Simulation summary

Formula; Symmetry; System; Method; Cell volume per atom [Å³/atom]; lab value
Cu2SnTe3; Imm2; at 6 GPa; LDA; 25.4; -
In1 O4 Ta1; Cmmm; +1.5% biaxial strain parallel to (001); SCAN+rVV10; 12.5; unstrained In1 O4 Ta1 (P2/c): volume = 11.98 Å³/atom (diffraction)
Cd1 Te1; Cm; -; r2SCAN; 35.3; Cd1 Te1 (F-43m): volume = 34.01 Å³/atom (diffraction)
Al1 Ga1 O2 S2 Zn1; C2; -; r2SCAN; 16.4; -